compound; symmetry; method; result; observed
tetragonal Ga2ZnMgLa; I-4m2; r²SCAN; average interband ε₂ between 800 and 2500 nm 35; -
KYHg2F8; Pmmm; r²SCAN; "K 3p electron count per atom (filled states) 6.0; K 3p-band center vs. VBM (occupied states) -9.03 eV; Y 4d electron count per atom (filled states) 0.9; Y 4d-band center vs. VBM (occupied states) -3.00 eV; Hg 5d electron count per atom (filled states) 9.9; Hg 5d-band center vs. VBM (occupied states) -3.49 eV"; -
tetragonal triiron tetraselenide; I41; r²SCAN; V/N 26.0 A^3/atom; Fe3Se4 (C2/m): volume = 17.70 Å³/atom (diffraction)
orthorhombic ZnAg5Sc6; Cmmm; r²SCAN; "Sc 3d electron count per atom (filled states) 1.9; occupied Sc 3d band centre relative to E_F -1.73 eV; Ag 4d electron count per atom (filled states) 9.7; occupied Ag 4d band centre relative to E_F -5.38 eV; Zn 3d electron count per atom (filled states) 9.9; occupied Zn 3d band centre relative to E_F -7.20 eV"; -
hexagonal Mn3NbB2; P6/mmm; r²SCAN; "interband contribution to ε_2 at 0.5 eV 63; interband contribution to ε_2 at 0.75 eV 48; interband contribution to ε_2 at 1 eV 33; interband contribution to ε_2 at 1.25 eV 28; interband contribution to ε_2 at 1.5 eV 25; interband contribution to ε_2 at 2 eV 23"; -
cubic GaCo4Nb; F-43m; r²SCAN; net spin moment 1.01 μB per atom; -
orthorhombic ScMnLa2Se5; Cmc21; r²SCAN; "minimum Mn–Se interatomic distance 2.44 Å; minimum Sc–Se interatomic distance 2.70 Å; minimum La–Se interatomic distance 3.05 Å"; -
orthorhombic Al2Sr3As4; Pnnm; r²SCAN+rVV10 shifted to the HSE06 gap; "n (E ∥ a, λ = 589 nm) 3.08; refractive index at 589 nm for light polarized along b 3.25; refractive index at 589 nm for light polarized along c 3.36"; -
monoclinic KLYF; P21/c; r²SCAN; "conduction-band effective mass along b 0.62 m_e; electron mass 13° off the ab-plane normal 0.66 m_e; electron effective mass at 13° from the a axis 0.72 m_e"; -
tetragonal Pu3AcK4O12; I4/mmm; r²SCAN; "E_above_hull 45 meV atom⁻¹; cohesive energy of the solid 5.25 eV per atom; crystal density 6.52 g/cm^3; spin-orbit-corrected formation energy per atom -2.775 eV per atom"; -
Eu(OH)I; C2/m; r²SCAN; conduction-band effective mass 0.32 m_e; -
orthorhombic GaCo2Sc6; Immm; r²SCAN; "Ga 4p electron count per atom (filled states) 2.9; occupied Ga 4p band centre relative to E_F -1.87 eV"; -